Computed values

Crystal	Space group	System	experiment	Functional	Remark	Volume [Å³/atom]
TaCsH6	R-3	-	-	MS-PBEl	-	30
AuTa4C2Sb	P-6m2	-	-	r²SCAN	-	15
Te	Pm-3m	pressure: 3 GPa	Te (P3121) at ambient pressure: volume = 33.94 Å³/atom (diffraction)	vdW-DF3-opt2	-	31
Cr2Ti2HfN5	R3m	R3m ordering, 30% unlike pairs	-	MACE-MPA-0 (machine-learned potential)	not the ground state	10
TaNi3	Pmmn	+2% uniaxial strain along [100]	unstrained TaNi3 (Pmmn): volume = 12.34 Å³/atom (diffraction)	GGA-PBEsol	-	12
Fe5Mn2Ti	I4/mmm	-	-	DFT-LDA	doubtful	10
CF4 phase II	-	pressure: 1.5 GPa	CF4 (C2/c) at ambient pressure: volume = 13.28 Å³/atom (diffraction)	rVV10	doubtful: two programs disagree under rVV10	11
In2CuPdNi2	P-6m2	-	-	HSE	-	15
HfOS	P213	-	-	r²SCAN	-	15
In3Pt2	P-3m1	-2% [11-20] uniaxial strain	-	GGA-PBEsol	-	20
α-cristobalite SiO2	P41212	-	volume = 14.36 Å³/atom (301 K, diffraction)	GGA-PBEsol	-	15
Zn3Ta	P-6m2	-	-	PET-OMat-S (machine-learned potential)	-	16
Pd5Au	P4/mmm	-	-	PET-OMat-S (machine-learned potential)	-	16
Ag2SiS3	Cc	-	-	GGA-PBEsol	-	20
AlGa6Mg	P4/mmm	pressure: 10 GPa	-	PET-OMat-S (machine-learned potential)	-	16
B1 CdO	-	+1.6% (001) biaxial strain	unstrained CdO (Fm-3m): volume = 12.95 Å³/atom (diffraction)	r²SCAN	-	13
TiS	P-6m2	+2.4% biaxial strain in the (11-20) plane	unstrained TiS (R-3m): volume = 14.86 Å³/atom (diffraction)	r²SCAN	-	15
AlMn2TaB4	Pmmm	-	-	r²SCAN	-	10
ZnHg3Se2Te2	R3m	-	-	r²SCAN	-	31
Ti2Ni4ZnAl	P-3m1	-2.4% uniaxial strain along [1-100]	-	GGA-PBEsol	-	13
Cu2CdSiS4	Aem2	-	Cu2CdSiS4 (Pmn21): volume = 19.24 Å³/atom (diffraction)	r²SCAN	-	19
CdBa2SeO6	Fm-3m	-	-	GGA-PBEsol	-	14
HgK2SiTe4	P4/nbm	P-42m ordering, 100% unlike pairs	-	HSE	-	34
CSe2	P42/mnm	-	-	r2SCAN+D3(BJ)	-	31
ZnLiKO2	C2/m	-	-	GGA-PBEsol	-	13
ZnLa	Pm-3m	-	volume = 26.37 Å³/atom (diffraction)	DFT-LDA	-	24
Sr2Sb3AsP2	P1	-	-	r²SCAN	-	29
PbNb6Ti	Amm2	-	-	MACE-MPA-0 (machine-learned potential)	-	19
Ag2O	P42/mnm	-	Ag2O (Pn-3m): volume = 17.98 Å³/atom (diffraction)	MACE-MPA-0 (machine-learned potential)	-	17
gamma-AlTi	-	-0.5% [001] uniaxial strain	-	SCAN+rVV10	-	16
Rh2Sr2GeSi	P4mm	-	-	GGA-PBEsol	-	24
Cu6NbTi2	P6/mmm	-	-	optB88-vdW	-	13